DFT results

## rock salt potassium chloride (No. 225), at 8 GPa
r2SCAN+D3(BJ) results
average volume per atom: 24.2 A^3/atom
measured: KCl (Fm-3m) at ambient pressure: volume 30.94 Å³/atom (diffraction)

## cubic CoW₂ (No. 225)
PBEsol results
average volume per atom: 15.5 A^3/atom